Simulation summary

Mn$_2$GeBr$_6$ (C2/m), 2D sheet, 2-layer by LDA+U -> maximum spin magnetic moment on a single atom 4.593 Bohr magnetons
tavorite-type LiFeSO$_4$F by r²SCAN+rVV10 -> maximum spin magnetic moment on a single atom 3.540 Bohr magnetons
K$_2$CoV$_2$O$_7$ (P$\bar{4}$2$_1$m) by DFT-PBEsol -> maximum spin magnetic moment on a single atom 2.356 Bohr magnetons
In$_4$Al$_3$P$_7$ (R3m), neutral V$_\text{In}$ defect (site 4 of 4), 42 atoms per supercell by DFT-r2SCAN -> maximum spin magnetic moment on a single atom 0.469 Bohr magnetons
VSn2, (0001) film, about 7 Å thick, with Pb for the outermost Sn by DFT-HSE06 -> maximum spin magnetic moment on a single atom 3.027 Bohr magnetons
Ba$_8$AgAs$_5$ (I$\bar{4}$), Ge$_\text{As}$ defect (site 1 of 2), doped with 20% germanium by DFT-PBEsol (remark: doubtful: differences from other cells or methods may come from unequal k-meshes, smearings or other settings) -> maximum spin magnetic moment on a single atom 0.454 Bohr magnetons
Ba2LaRuO6 (R-3) by DFT-r2SCAN -> maximum spin magnetic moment on a single atom 2.099 Bohr magnetons; vs observed: Ba2LaRuO6 (P-1): ordered moment 1.96 μB (powder, for Ru, neutron diffraction)
RuInO$_4$ (P2/c), (010) slab, film thickness 11.4 Å by DFT-HSE06 (remark: not the ground state; doubtful: two programs disagree under PBEsol) -> maximum spin magnetic moment on a single atom 1.698 Bohr magnetons
VSnS$_4$ (P2$_1$/c) by HSE12 -> maximum spin magnetic moment on a single atom 1.730 Bohr magnetons
SrLaAsSe (R3m), Bi$_\text{Se}$ defect, 1 out of 7 by HLE17 -> maximum spin magnetic moment on a single atom 0.269 Bohr magnetons
Mg$_2$InCr$_3$S$_8$ (R$\bar{3}$m) by AK13 (remark: not the ground state) -> maximum spin magnetic moment on a single atom 3.169 Bohr magnetons
Ta$_2$TiO$_6$ (P4$_2$/mnm), (001) slab, film thickness 4.4 Å by r²SCAN+rVV10 -> maximum spin magnetic moment on a single atom 0.000 Bohr magnetons